[PBEsol] intermetallic Ru2Co2Ni5 (space group No. 12): average volume per atom = 11.1 Å3/atom
[r2SCAN] intermetallic Ca2CuGa3Al4 (space group No. 115): average volume per atom = 19.2 Å3/atom
[SevenNet-0 (machine-learned potential)] strontium hafnium ruthenium oxide (Sr2HfRuO6) (space group No. 12), at a pressure of 10 GPa: average volume per atom = 12.5 Å3/atom
[r2SCAN] SnHfLi4Na4O8 (space group No. 2): average volume per atom = 11.8 Å3/atom
[PBEsol] GeSiO3 (space group No. 13): average volume per atom = 14.1 Å3/atom
[CHGNet 0.3.0 (machine-learned potential)] intermetallic Pt3Ni4Cu (space group No. 139), at a pressure of 15 GPa: average volume per atom = 12.1 Å3/atom
[PBEsol] calcium lanthanum iridium oxide (CaLa2IrO6) (space group No. 148): average volume per atom = 13.5 Å3/atom
[r2SCAN] cobalt hafnium silicide (Co2Hf3Si4) (space group No. 12): average volume per atom = 14.8 Å3/atom
[r2SCAN] yttrium indium oxide (Y4In2O) (space group No. 11), biaxially strained by -1% in the (001) plane: average volume per atom = 26.1 Å3/atom
[PBEsol] aluminium monoxide (space group No. 44): average volume per atom = 14.7 Å3/atom
[r2SCAN] intermetallic Sr4CuAg3Zn2 (space group No. 8), biaxially strained by +1% in the (001) plane: average volume per atom = 27.1 Å3/atom
[PBEsol] intermetallic Nb3W7 (space group No. 12): average volume per atom = 16.2 Å3/atom
[PBEsol] zinc tungstate (space group No. 13), +1% uniaxial deformation along [001]: average volume per atom = 11.0 Å3/atom [experimental value: unstrained ZnWO4 (P2/c): volume = 11.07 Å³/atom (293 K, diffraction)]
[r2SCAN] magnesium orthostannate (space group No. 12): average volume per atom = 11.4 Å3/atom
[MACE-MPA-0 (machine-learned potential)] γ-molybdenum monocarbide, -2% uniaxial deformation along [1-100]: average volume per atom = 10.2 Å3/atom
[optB88-vdW] α-silver gallium oxide (space group No. 166): average volume per atom = 12.6 Å3/atom [experimental value: AgGaO2 (Pna21): volume = 13.59 Å³/atom (293 K, diffraction)]